## SrLaPSe (R3m), +1.6% biaxial strain in the (0001) plane
DFT-HSE06 results
theoretical band gap: 1.7 eV

## trigonal CsNaPH (#156), at 1 GPa
DFT-HSE06 results
theoretical band gap: 2.0 eV

## trigonal InGa2Al3P6 (#156)
DFT-HSE06 results
theoretical band gap: 2.0 eV

## cubic AuZn3 (#221), on the lattice of AuNi3
DFT-HSE06 results
theoretical band gap: 0.0 eV
experimental value: unstrained AuZn3 (primitive cubic, Pm-3n): band gap 0 eV (a metal, no gap)

## monoclinic Rb2HfCl2I4 (#12), -0.5% uniaxial strain along [100]
HSEsol results
theoretical band gap: 3.3 eV

## CuInSiTe4 (I-4)
DFT-PBEsol results
theoretical band gap: 0.9 eV

## rhombohedral Ga5P2Sb3 (#160)
PBE0-1/3 results
theoretical band gap: 1.2 eV
experimental value: GaP0.40Sb0.60 (alloy, zinc blende, F-43m): band gap 1.04 eV (film, 300 K, spectroscopic ellipsometry)

## orthorhombic elemental fluorine (#64), at 3 GPa
DD-r2SCANH results
theoretical band gap: 11.8 eV

## Mg3HgS2Se2 (R3m)
DFT (LDA) results
theoretical band gap: 1.1 eV

## SrLaO4 (Cm), +1.5% biaxial strain in the (100) plane
TPSS results
theoretical band gap: 0.0 eV

## orthorhombic Zr6Ta3Ir2Rh (#65), +2.25% biaxial strain in the (100) plane, other dimensions held
DFT-HSE06 results
theoretical band gap: 0.0 eV

## rhombohedral Nb2CoIr3 (#166)
DFT-HSE06 results
remark: doubtful: the cell isn't fully relaxed
theoretical band gap: 0.0 eV